Simulation summary

Task: estimate the HSE12s+SOC result for the (100) surface of AlB2P2As in C2 (10.3 Å film).
Answer: calculated smallest direct gap 1.212 eV

Q: What does r2SCAN+SOC give for monoclinic CdSbSe2I in No. 12?
A: The calculated smallest direct gap is 1.351 eV.

Task: estimate the LAK result for a monoclinic TiSiO4(010) slab in No. 14 (8.8 Å film).
Answer: calculated smallest direct gap 2.798 eV

Task: estimate the DFT-HSE06 result for a trigonal LaAuZnAs2(11-20) slab in No. 156 (8.6 Å film).
Answer: calculated smallest direct gap 1.215 eV

Task: estimate the DFT-PBEsol result for the (001) surface of BaWO4 in P21/m (21.8 Å film).
Answer: calculated smallest direct gap 2.482 eV

Q: What does sX-LDA give for a monoclinic PtPdTe2Se2(010) slab in No. 14 (6.5 Å film)?
A: The calculated smallest direct gap is 0.522 eV.

Task: estimate the DFT-HSE06 result for monoclinic Zr2N2O in No. 12.
Answer: calculated smallest direct gap 3.115 eV

Q: What does HISS give for a nanosheet of tetragonal ThOPo in No. 129 (1 layer)?
A: The calculated smallest direct gap is 1.726 eV and the hole mass (harmonic mean over directions) is 0.252 m_e.

Task: estimate the DFT-r2SCAN result for orthorhombic ZnSe in No. 59.
Answer: calculated smallest direct gap 1.846 eV
Measurements on ZnSe (zincblende, F-43m) find a band gap of 2.67 eV.

Q: What does HISS give for a (110) slab of baddeleyite (ZrO2) (7.3 Å film)?
A: The calculated smallest direct gap is 6.187 eV.
Measurements on bulk ZrO2 (monoclinic, P21/c) find a smallest direct gap of 5.3 eV (electron energy loss spectroscopy).

Task: estimate the DFT-PBEsol result for a tetragonal KAgC2(110) slab in No. 123 (14.9 Å film).
Answer: calculated smallest direct gap 2.294 eV

Q: What does HISS+SOC give for a trigonal Hf2CN4(10-11) slab in No. 164 (5.7 Å film)?
A: The calculated smallest direct gap is 4.511 eV.

Task: estimate the sX-LDA result for LiMgCl2Br in P21/m.
Answer: calculated smallest direct gap 5.530 eV

Task: estimate the DFT-r2SCAN result for an orthorhombic La2WN4(001) slab in No. 70 (9.8 Å film).
Answer: calculated smallest direct gap 1.661 eV

Task: estimate the HSE12s result for an orthorhombic ordered CsCuS0.5Se0.5(010) slab in No. 38 (5.4 Å film).
Answer: calculated smallest direct gap 2.335 eV

Q: What does DFT-HSE06 give for the (110) surface of MgZr3Pt2PdAl2 in Amm2 (3.5 Å film)?
A: The calculated smallest direct gap is 0.258 eV.

Q: What does HISS give for the (11-20) surface of AlBAs2 in R3m (3.7 Å film)?
A: The calculated smallest direct gap is 2.048 eV.

Q: What does HISS give for a tetragonal BaGeP2(110) slab in No. 122 (20.3 Å film)?
A: The calculated smallest direct gap is 1.998 eV.

Q: What does DFT-r2SCAN give for a nanosheet of trigonal Li2PdBr6 in No. 162 (2 layers)?
A: The calculated smallest direct gap is 1.579 eV.

Q: What does optPBE-vdW give for an orthorhombic Rb2KOCl(110) slab in No. 63 (7.9 Å film)?
A: The calculated smallest direct gap is 0.512 eV.

Task: estimate the HISS result for the (001) surface of NaCdAs in Pnma (8.0 Å film).
Answer: calculated smallest direct gap 0.857 eV

Q: What does DFT-HSE06 give for a tetragonal ordered PbS0.5Se0.5(110) slab in No. 141 (10.6 Å film)?
A: The calculated smallest direct gap is 0.529 eV.
In experiments on bulk PbS0.5Se0.5 (alloy, Fm-3m), the band gap is 0.33 eV (300 K).

Q: What does HSE06+D3 give for a sheet of InGa3TeSe3 in Cm (1 layer)?
A: The calculated smallest direct gap is 1.893 eV.

Q: What does DFT-HSE06 give for wolframite-type GaTaO4?
A: The calculated smallest direct gap is 5.413 eV.

Task: estimate the DFT-PBEsol result for the (010) surface of Cs2CaCd2S4 in C2/m (4.2 Å film).
Answer: calculated smallest direct gap 1.851 eV

Task: estimate the DFT-r2SCAN result for BaTiV2O8 in P-3m1.
Answer: calculated smallest direct gap 2.672 eV

Q: What does DFT-HSE06 give for a monoclinic SnSi8C(010) slab in No. 8 (3.7 Å film)?
A: The calculated smallest direct gap is 1.541 eV.

Task: estimate the DFT-HSE06 result for cubic MgTiIrAl in No. 216.
Answer: calculated smallest direct gap 1.848 eV

Q: What does HISS give for a cubic Cs2KIrF6(110) slab in No. 225 (12.8 Å film)?
A: The calculated smallest direct gap is 4.470 eV.

Task: estimate the DFT-HSE06 result for a monoclinic ordered Mg0.5Cd0.25Zn0.25S(010) slab in No. 8 (4.0 Å film).
Answer: calculated smallest direct gap 4.187 eV

Task: estimate the HSEsol result for a sheet of MgPSe3 in R-3 (1 layer).
Answer: calculated smallest direct gap 3.007 eV

Task: estimate the HSE12 result for a monoclinic Ba3WO6(010) slab in No. 12 (12.1 Å film).
Answer: calculated smallest direct gap 4.356 eV